Computed values

FeVO3 (R3c, no. 161) | BEEF-vdW | net magnetization: 1.02 μB per atom; vs experiment: FeVO3 (phase not stated): saturation moment per atom = 0.03 μB (4.2 K, at 11 kG, weak net moment, vibrating coil magnetometer)
Sc6Mg2O (Fm-3m, no. 225) | DFT (PBEsol) (remark: without LO-TO splitting) | highest-frequency Γ mode without LO–TO splitting: 380 cm-1
antiperovskite PtMn3N, using the Mn3CuN cell parameters | r2SCAN meta-GGA (remark: without LO-TO splitting) | highest-frequency Γ mode without LO–TO splitting: 624 cm-1
NaRb5O2Te (P4/mmm, no. 123) | mBEEF | electron effective mass: 0.47 m_0
Cd2Zn2OTe3 (C2, no. 5) | MACE-MPA-0 (machine-learned potential) | cell volume per atom: 26.8 Å3/atom
Zn3CdSe4 (R3m, no. 160), -1.2% biaxial strain parallel to (11-20) | HSE06 hybrid DFT | lattice parameter a: 4.074 Å | c: 39.97 Å | theoretical density: 5.356 g/cm^3 | mean NN distance: 2.470 Å | shortest Cd–neighbor distance in the first coordination shell: 2.590 Å | distance from cadmium to the furthest atom in its first coordination sphere: 2.626 Å
SrGaB2O6 (R-3), +1% biaxial strain in the (0001) plane, other dimensions held | DFT (PBEsol) (remark: without LO-TO splitting) | highest-frequency Γ mode without LO–TO splitting: 1205 cm-1
AlInZnSe3Te (P1, no. 1) | DFT (PBEsol) | enthalpy of formation: -0.59 eV atom⁻¹
Hf3MoAl2 (P-3m1) | PBEsol+DMFT | largest persistent d-electron local moment in the paramagnet: 0.030 μB | largest instantaneous d-shell moment m_inst: 1.632 μB | quasiparticle mass enhancement: 1.006
V2Ti2N3 (C2/m, no. 12) | MACE-MPA-0 (machine-learned potential) | enthalpy of formation: -1.34 eV atom⁻¹
In3PtLa (I4mm, no. 107) | HISS (remark: without LO-TO splitting) | highest-frequency Γ mode without LO–TO splitting: 194 cm-1
CaIn2SnO6 (R3), +1.5% biaxial strain in the (10-10) plane, other dimensions held | r2SCAN meta-GGA | strain energy: 6.081 meV atom⁻¹ | direction-averaged in-plane stress σip (positive for tension): 4.830 GPa
Hf2CrN3 (Immm) | DFT (PBEsol) | net magnetization: 0.36 μB per atom
ZnMnSe2 (P-4m2, no. 115) | DFT-LDA (remark: not the ground state) | enthalpy of formation: -0.20 eV atom⁻¹
A15 PbV3 | HSE06 hybrid DFT | cell volume per atom: 15.3 Å3/atom; vs experiment: volume = 15.04 Å³/atom (diffraction)
GaAg2Ca (R-3m, no. 166) | vdW-DF-cx (remark: doubtful: it relaxed to a cell whose proportions differ from the given one's by over 8%) | lowest optical-branch frequency at the BZ center (negative for an imaginary mode): 49.70 cm-1